r2SCAN meta-GGA gives SrCdGe2O6 (R3) a r2SCAN electronic dielectric constant of 3.94.
r2SCAN meta-GGA predicts that Ni₂TlIn₂ (P3̄m1) has a mass per unit volume of 10.12 g/cm^3, a cohesive energy (E_coh) of 3.29 eV atom⁻¹ and a density of states at the Fermi level of 0.336 per eV per atom.
PBEsol, harmonic predicts that BaSmFe₂O₅ (P4/mmm) has a maximum phonon frequency (PBEsol) of 568 cm⁻¹, a PBEsol minimum phonon frequency ω_min (negative if imaginary, otherwise set to 0) of 0 cm⁻¹ and a lowest non-acoustic phonon frequency at Γ using the PBEsol functional (negative values denote imaginary modes) of 79 cm⁻¹.
r2SCAN meta-GGA gives Si3N4 (Pnma) a reflectivity at 58.4 nm (TDDFT) of 31.8 %, a reflectivity at 30.4 nm (TDDFT) of 0.97 %, a 1/α at 58.4 nm (TDDFT) of 6.4 nm and a 1/α at 30.4 nm (TDDFT) of 28.1 nm.
Experimentally, AlTaO4 (C2/m) has a thermal conductivity of 3.9 W/(m K) (polycrystal, 94.5% dense, 298 K, laser flash with DSC heat capacity). Boltzmann equation in PET-MAD, on a structure that the potential relaxed and DFT didn't gives AlTaO4 (I41md) (temperature: 300) a MLIP-BTE ⟨κ_lat⟩ at 300 K of 10.47 W/(m·K), a κph at 300 K along the most thermally conductive direction, from the BTE using a machine learning potential (MLP) of 13.32 W/(m·K), a lattice thermal conductivity along the least conductive direction at 300 K (BTE, machine-learned potential) of 9.04 W/(m·K), a ratio of largest to smallest principal lattice thermal conductivity at 300 K from the phonon Boltzmann equation with a machine-learnt potential of 1.47, a Tr(κL)/3 of the isotope-pure crystal at 300 K from the phonon Boltzmann equation with an ML interatomic potential of 10.47 W/(m·K) and a mean ratio of phonon linewidth to phonon frequency at 300 K from the Boltzmann equation with MLIP force constants of 1.9 %.
r2SCAN meta-GGA gives Ba₈HfSn₇O₂₄ (Pm3̄m) a mass per unit volume of 7.31 g/cm^3, an energy above the convex hull of competing phases of -1 meV atom⁻¹ and a cohesive energy (E_coh) of 5.46 eV atom⁻¹.
r2SCAN+rVV10 gives ZrO(C₄O₄) (P1) a mass per unit volume of 2.85 g/cm^3 and a cohesive energy (E_coh) of 6.51 eV atom⁻¹.
DFT (PBEsol) predicts that CaAl₂C₂ (P3̄m1) has a formation energy per atom of -0.24 eV atom⁻¹.
Measurements on LuCo3B2 (P6/mmm) find a volume of 10.77 Å³/atom (diffraction). DFT (PBEsol) predicts that LuCo₃B₂ (P6/mmm) has an average volume per atom of 10.3 Å3/atom.
DFT (PBEsol) predicts that MgPb₂H (P4/nmm) has a smallest principal value of the phonon-limited resistivity tensor at 300 K of 23.56 uOhm cm, a ratio of the resistivity along the least conductive direction to that along the most conductive of 1.84, a phonon-limited electrical resistivity at 77 K from the Ziman formula of 6.37 uOhm cm, a phonon-limited temperature coefficient of resistivity α (300 K) of 0.35 % per K, an electron mean free time in the Drude model at 300 K of 3.7 fs and a ħω_p (PBEsol) of 6.91 eV.
isotropic Eliashberg theory in PBEsol predicts that SbSeS (R3m) has an isotropic Eliashberg Tc of 8.4 K.
HSE06 hybrid DFT predicts that CaThN₂ (R3̄m) has a computed smallest direct band-gap energy Eg,dir of 2.23 eV, a mass per unit volume of 7.46 g/cm^3 and an energy above the convex hull of competing phases of 10 meV atom⁻¹.